Calculated properties

## LaYTaNbO8 in C2
PBEsol results
V/N: 12.8 Å^3/atom

## ordered In₀.₅Ga₀.₅S in P3m1
PBE+D3(BJ) results
V/N: 23.7 Å^3/atom

## ordered Al₀.₈₇₅In₀.₁₂₅N in P3m1
PBE results
V/N: 11.2 Å^3/atom

## ordered Y₂Hf₀.₅Zr₁.₅O₇ in R-3m
PBE results
V/N: 13.3 Å^3/atom

## Sc₂AsPO₈ in I-4m2
optB88-vdW results
V/N: 11.3 Å^3/atom

## CuScAsCl in R3m
PBE+D3(BJ) results
V/N: 22.0 Å^3/atom

## rock-salt BaO in Fm-3m
MACE-MPA-0 (machine-learned potential) results
V/N: 21.8 Å^3/atom

## ordered Sn₀.₁₂₅Si₀.₃₇₅Ge₀.₅ in P-43m
GFN1-xTB (tight binding) results
V/N: 24.1 Å^3/atom

## ordered In₀.₅Al₀.₁₂₅Ga₀.₃₇₅S₀.₅Se₀.₅ in Pm
MACE-MPA-0+D3(BJ) (machine-learned potential) results
V/N: 25.9 Å^3/atom

## Al₆P₅As in R3
PET-OMAD-S (machine-learned potential) results
V/N: 20.8 Å^3/atom

## Se in Pm-3m
PBEsol results
V/N: 21.7 Å^3/atom
lab value: Se (P21/c): volume 28.47 Å³/atom (173 K, diffraction)

## PbSi3GeC5 in R3m
GFN1-xTB (tight binding) results
V/N: 12.5 Å^3/atom

## ordered In₀.₅Al₀.₂₅Ga₀.₂₅P₀.₂₅As₀.₇₅ in Pmm2
PBEsol results
V/N: 24.7 Å^3/atom

## PdHg₂Al in Pm
MACE-MPA-0 (machine-learned potential) results
V/N: 20.5 Å^3/atom

## ScCu₂GaO₄ in P-3m1
PBEsol results
V/N: 11.7 Å^3/atom

## ilmenite-type magnesium metagermanate
LDA results
V/N: 9.5 Å^3/atom
lab value: volume 9.67 Å³/atom (diffraction)

## hcp cobalt
SevenNet-l3i5 (machine-learned potential) results
V/N: 10.8 Å^3/atom
lab value: volume 11.07 Å³/atom (diffraction)

## SiC3 in P-4m2
MEAM (force field) results
V/N: 7.0 Å^3/atom

## ordered Ca₀.₅Ba₀.₅ZrO₃ in Amm2
SevenNet-0 (machine-learned potential) results
V/N: 14.9 Å^3/atom

## iron in Fm-3m
PBEsol results
remark: doubtful
V/N: 9.9 Å^3/atom
lab value: volume 11.58 Å³/atom (diffraction)

## HfZr2N3 in I4/mmm
PBE results
V/N: 12.0 Å^3/atom

## TiMo3CN in Imm2
PBEsol results
V/N: 12.0 Å^3/atom

## antifluorite potassium telluride
LDA results
V/N: 41.4 Å^3/atom
lab value: volume 45.15 Å³/atom (diffraction)

## Y₂Re₄Si₂BC in C2/m
PBE results
V/N: 15.9 Å^3/atom

## Hf₂Al₃NbC₆ in C2
PBE results
V/N: 11.1 Å^3/atom

## InGa3B2P6 in C2
r2SCAN results
V/N: 17.7 Å^3/atom

## ordered Al₀.₂₅In₀.₇₅N in P-43m
PBEsol results
V/N: 14.1 Å^3/atom

## Sc₅InN₆ in C2/m
PBE results
V/N: 11.7 Å^3/atom

## CrMn₃O₈ in R-3m
PBE+D3(BJ) results
V/N: 10.9 Å^3/atom

## LiCuZr₄Sb₆ in I-42m
LDA results
V/N: 21.5 Å^3/atom

## ordered NaTa₀.₅Nb₀.₅O₃ in R3
SevenNet-0 (machine-learned potential) results
V/N: 12.4 Å^3/atom

## scheelite-type calcium selenate
MACE-MPA-0 (machine-learned potential) results
V/N: 13.2 Å^3/atom